Within r²SCAN, NaCrHfTe4 in Cm, no. 8 is found to have a maximum local spin moment of 3.293 μB.

MnAl3 in P42/mnm, no. 136 (+1.6% equibiaxial strain in (001)) was studied in r²SCAN, where its maximum local spin moment equals 1.171 μB.

La2MnZnAs2S2 in P-4m2 (-0.5% biaxial strain in the (100) plane) was studied in MVS, where its maximum local spin moment equals 4.127 μB.

Within HSE12, CrIBr2 in C2, no. 5 (AFM, alternating (001) planes) is found to have a maximum local spin moment of 3.113 μB.

Within LDA, CsOsBr6 in R-3m, no. 166 (external pressure of 4 GPa) (remark: doubtful: a missing or small moment may come from starting with too little spin, or none) is found to have a maximum local spin moment of 0.501 μB.

Na4Cr3NiO8 in P2/m, no. 10 was studied in r²SCAN, where its maximum local spin moment equals 2.850 μB.

V3Te2Se2 in C2/m, no. 12 (AFM, alternating (010) planes) was studied in HSE, where its maximum local spin moment equals 1.921 μB.

CuAs2O6 in P-1 (-2.4% uniaxial strain along [010], other dimensions held) was studied in CAM-B3LYP, where its maximum local spin moment equals 0.728 μB.

Within GGA-PBEsol, C4H24Cl2N8NiO8Se4 in P-1, no. 2 (at the lattice parameters of C4H24Cl2N8NiO8S4) is found to have a maximum local spin moment of 1.498 μB.

Within r²SCAN, Ba3CoV2O9 in P-3m1, no. 164 is found to have a maximum local spin moment of 2.677 μB, an average DOS within approximately ±0.4 eV of the Fermi level of 0.177 states/eV per atom and a spin polarisation near the Fermi level of -99.66 %.

2H-VTe2 was studied in r²SCAN, where its maximum local spin moment equals 1.232 μB.

Within LDA, Ag2Cr3TaS8 in R-3m (spins 120° order) is found to have a maximum local spin moment of 2.452 μB and a total energy with respect to the solution started from parallel spins of 21.55 meV per Cr atom.

Within GGA-PBE, BaMnSi in P213, no. 198 is found to have a maximum local spin moment of 3.220 μB.

rosiaite-type NiSb2O6 (external pressure of 1.5 GPa) was studied in GGA-PBEsol, where its maximum local spin moment equals 1.596 μB. Measurements on NiSb2O6 (P42/mnm) at ambient pressure find an ordered moment of 1.6 μB (for Ni, 1.5 K, neutron powder diffraction).

Within LDA+U, ZnNiO2 in Pmmm, no. 47 is found to have a maximum local spin moment of 1.698 μB.

Sr2UMnO6 in Fm-3m, no. 225 was studied in r²SCAN, where its maximum local spin moment equals 3.293 μB.

C10H24Cu2N4O8 in P-1, no. 2 (external pressure of 0.5 GPa) was studied in rVV10 (remark: not the ground state), where its maximum local spin moment equals 0.571 μB.

Within HSE, LaSm3N4 in Pm-3m, no. 221 (ε_[110] = -3.6%, uniaxial) is found to have a maximum local spin moment of 4.964 μB.

Within HSE, CrTe2 in Pnnm (+1% biaxial strain in the (001) plane) (remark: not the ground state) is found to have a maximum local spin moment of 3.087 μB.

SrV10O15 in Cmce was studied in GGA-PBEsol, where its maximum local spin moment equals 1.302 μB.

C14H24N2NiO15P4 in C2/c, no. 15 (external pressure of 0.5 GPa) was studied in rVV10, where its maximum local spin moment equals 1.591 μB.

SrCo2O3 in Cmmm, no. 65 was studied in GGA-PBEsol (remark: doubtful), where its maximum local spin moment equals 1.255 μB.

BaYb2NiO5 in Immm (-0.75% uniaxial strain along [001]) was studied in r²SCAN (remark: 4f moments left out), where its maximum local spin moment equals 1.640 μB, its strain energy per atom equals 0.533 meV per atom and its uniaxial normal stress (compression negative) equals -1.584 GPa.

CoPt2Pd5 in I4/mmm was studied in MS0, where its maximum local spin moment equals 2.265 μB.

Mn2O3 in Ia-3 was studied in LDA, where its maximum local spin moment equals 3.450 μB. When Mn2O3 (Pbca) is measured, the ordered moment is 3.3 μB (for Mn, 2 K, neutron powder diffraction).

Within MGGAC, Cr3GaHfSe8 in R3m, no. 160 (parallel magnetic moments) is found to have a maximum local spin moment of 3.057 μB.

Within PBEsol+U+SOC, InMgTiCl6 in P312, no. 149 is found to have a maximum local spin moment of 0.863 μB and a maximum absolute m_orb over all atomic sites of 0.044 μB.

EuAuTeF in P4/nmm, no. 129 was studied in PBEsol+U, where its maximum local spin moment equals 6.744 μB.

Ba2UMnS6 in Fm-3m, no. 225 was studied in HSE, where its maximum local spin moment equals 4.218 μB.

Within r2SCAN0, MnBeSe2 in P-4m2, no. 115 (up-up-down spin configuration) is found to have a maximum local spin moment of 4.490 μB and a relative total energy (ferromagnetic start = 0) of -56.47 meV per Mn atom.

Within HSEsol, La4Ni3PtO10 in P-1, no. 2 (-2% equibiaxial strain in (001)) is found to have a maximum local spin moment of 1.709 μB.

ordered MnSe0.5Te0.5 in Cm, no. 8 was studied in HSE, where its maximum local spin moment equals 4.481 μB.